At the PET-MAD-S 1.6+D3(BJ) (machine-learned potential) level, Ge3Si3N8 (space group P-6) (-2% uniaxial strain along [11-20]) shows an energy relative to the unstrained cell of 3.892 meV/atom and a uniaxial stress, positive in tension of -5.387 GPa.
At the revPBE level, MnCoB (space group Fmmm) shows a net magnetic moment of 0.79 μB/atom.
Measurements on unstrained KSrCO3F (P-6m2) find an optical gap of 6.36 eV (single crystal, UV transmission cut-off wavelength). According to HSE06@PBE, KSrCO3F (space group P-6m2) (+4.5% uniaxial strain along [0001]) has a computed band gap of 5.84 eV.
According to DFT (PBE), SrPdZnGe2 (space group I-4m2, No. 119) has a computed band gap of 0.00 eV.
At the DFT (PBE) level, TaTiCo6Al4 (space group Pmm2) (-0.5% biaxial strain in the (001) plane) shows a density of states within about 0.4 eV of the Fermi level of 0.525 states/eV per atom, a spin polarisation near the Fermi level of 29.62 %, a largest spin moment on one atom of 0.611 μB, an energy relative to the unstrained cell of 0.544 meV/atom and a mean in-plane stress, positive in tension of -1.390 GPa.
At the TPSS level, BiSb3Se2Te4 (space group Imm2, No. 44) (at 0.5 GPa) shows a density of states within about 0.2 eV of the Fermi level of 0.571 states/eV per atom.
At the DFT-LDA level, GeScGaS4 (space group R3m, No. 160) shows a volume of 18.9 Å³/atom.
According to DFT (PBEsol), Cu3CSe (space group Amm2) has a computed band gap of 0.00 eV.
At the HSE06 hybrid DFT level, a 2D form of SbOBr shows an electron affinity of 4.53 eV.
According to SevenNet-0 (machine-learned potential), TaW3 (space group P2/m) has a bulk modulus of 282 GPa.
At the DFT (PBEsol) level, AgAuGa2O4 (space group P-6m2, No. 187) (remark: doubtful) shows a density of states within about 0.2 eV of the Fermi level of 0.056 states/eV per atom.
At the DFT (PBEsol) level, NiWO4 (space group P2/c) (-3% biaxial strain in the (100) plane) shows a longest distance from O to its first shell of neighbours of 2.085 Å and a strain normal to the (100) plane of 3.504 %.
At the DFT (PBE) level, Mn2CoAgSb2 (space group R3m) (-3% uniaxial strain along [11-20], other dimensions held) shows a mean distance to the nearest neighbour of 2.513 Å, a shortest distance from Ag to its first shell of neighbours of 2.674 Å and a longest distance from Ag to its first shell of neighbours of 2.845 Å.
At the optB88-vdW level, TaN (space group P6_3/mmc, No. 194) shows an elastic constant C33 of 799.4 GPa, an elastic constant C44 of 266.5 GPa, a Poisson's ratio (Hill average) of 0.243, a longitudinal speed of sound in a polycrystal of 6.331 km/s, a transverse speed of sound in a polycrystal of 3.688 km/s and an elastic Debye temperature of 550.9 K.
At the r2SCAN+D3(BJ)-ATM+SOC level, GaAl2Sb3 (space group P3m1, No. 156) (under biaxial strain of +2.4% in the (10-10) plane) shows an energy relative to the unstrained cell of 11.65 meV/atom and a mean in-plane stress, positive in tension of 2.613 GPa.
At the PET-OMat-S (machine-learned potential) level, SiGe11 (space group P3m1) (+1.5% uniaxial strain along [11-20], other dimensions held) shows an energy relative to the unstrained cell of 1.817 meV/atom and a uniaxial stress, positive in tension of 1.635 GPa.
In the lab, GaP (F-43m) shows a formation enthalpy of -24 kcal/mol (298 K). According to MS2, rock-salt GaP (space group Fm-3m) has a formation energy of 0.01 eV/atom.
According to DFT (PBE), Al10P8SbAs (space group Pm, No. 6) has a hole mass (harmonic mean over directions) of 0.317 m_e.
At the DFT (PBEsol) level, Zn4SeS3 (space group P-43m, No. 215) shows a static dielectric constant of 9.3.
At the DFT (PBEsol) level, a 2D form of Bi shows a lowest optical phonon at the zone centre (negative if imaginary) of 116.2 cm⁻¹.
According to CHGNet 0.3.0 (machine-learned potential), KNaPbN2 (space group P-4m2, No. 115) (uniaxially strained by -0.75% along [110]) has an energy relative to the unstrained cell of 0.393 meV/atom and a uniaxial stress, positive in tension of -0.768 GPa.
As measured, BaFeF4 (Cmc21) has a = 4.24, b = 14.873, c = 5.834 Å (diffraction, on the paper's own axes). According to PBE+U, BaFeF4 (space group Cmc21) has a lattice constant a of 4.289 Å, a lattice constant b of 15.28 Å and a lattice constant c of 5.857 Å.
According to DFT (PBEsol), Hg2SSe (space group P3m1) (on the lattice of Cd2SSe) has a lowest optical phonon at the zone centre (negative if imaginary) of 17.95 cm⁻¹.
At the PET-MAD-S 1.6 (machine-learned potential) level, CaPb2Sb2 (space group P-3m1) shows a formation energy of -0.38 eV/atom.
At the PBE0@PBE level, GeSi7C8 (space group P3m1, No. 156) (uniaxially strained by +2% along [0001]) shows a computed band gap of 3.42 eV.
At the r2SCAN meta-GGA level, hcp Pd (space group P63/mmc) shows a density of states within about 0.2 eV of the Fermi level of 2.276 states/eV per atom.
At the DFT (PBE) level, CuAu-I ordered GaInAs2 (space group P-4m2, No. 115) (under biaxial strain of +1% in the (001) plane) shows a lowest optical phonon at the zone centre (negative if imaginary) of 60.47 cm⁻¹.
When SrTiO3 (cubic perovskite, Pm-3m) is measured, the smallest direct gap is 3.77 eV (single crystal, 300 K, spectroscopic ellipsometry). At the rSCAN level, SrTiO3 (space group Amm2, No. 38) shows a computed smallest direct gap of 3.055 eV.
At the SevenNet-l3i5 (machine-learned potential) level, CdGeN2 (space group R3m, No. 160) (at 12 GPa) shows a volume of 12.9 Å³/atom.
According to rVV10, Ge2Au2Te5 (space group P3m1, No. 156) has a volume of 27.1 Å³/atom.
According to DFT (PBE), TaNbP2 (space group P4/mmm, No. 123) (remark: doubtful) has a density of states within about 0.2 eV of the Fermi level of 0.716 states/eV per atom and a mean Fermi velocity of 6.093 10⁵ m/s.
As measured, FeO (R-3m) has a volume of 10.05 Å³/atom (10 K, diffraction). According to DFT (PBE), zinc blende FeO (remark: not the ground state) has a volume of 12.2 Å³/atom.